First-principles data

Calculations on La4Ir3Ge (lanthanum iridium germanide) (Pmm2, No. 25) with r2SCAN meta-GGA yield a volume of 24.8 Å³ per atom. With vdW-DF-cx, we obtain for SiHBr3 (P6_3, No. 173) (under 4 GPa) a volume of 22.8 Å³ per atom. Calculations on the Mg-Pt-Al compound Mg3Pt4Al (I4/mmm, No. 139) with r2SCAN meta-GGA yield a volume of 15.1 Å³ per atom. With r2SCAN meta-GGA, we obtain for AgAlSe2 (silver aluminum selenide) (P-4m2, No. 115) ((001)-plane biaxial strain: -3%) a volume of 23.9 Å³ per atom. Experimentally, unstrained AgAlSe2 (I-42d) has a volume of 23.83 Å³/atom (diffraction). With DFT (PBEsol), we obtain for Ni2Pd4Ge3 (nickel palladium germanide) (Amm2, No. 38) a volume of 13.8 Å³ per atom. With DFT (PBEsol), we obtain for CdMnSn (P4/nmm) (remark: not the ground state) a volume of 19.5 Å³ per atom. With DFT (PBEsol), we obtain for Co2Ni3Pd3 (P2/m) (+1% uniaxial strain along [010]) a volume of 12.1 Å³ per atom. Calculations on CoIr5Si3 (cobalt iridium silicide) (I-4m2, No. 119) with HSE12s (remark: doubtful) yield a volume of 14.4 Å³ per atom. Calculations on LaZnAg3Si2 (lanthanum zinc silver silicide) (Amm2, No. 38) with SevenNet-l3i5 (machine-learned potential) yield a volume of 19.0 Å³ per atom. Calculations on CoGaGe (cobalt gallium germanide) (Pnma, No. 62) ((001)-plane biaxial strain: -2.25%) with BEEF-vdW yield a volume of 14.9 Å³ per atom. With SevenNet-0 (machine-learned potential), we obtain for the Li-Nb-Pt compound LiNbPt2 (P4/mmm, No. 123) a volume of 15.4 Å³ per atom. With r2SCAN meta-GGA, we obtain for SiN2 (Pa-3, No. 205) ([001] axis strained uniaxially by +2.4%) a volume of 7.4 Å³ per atom.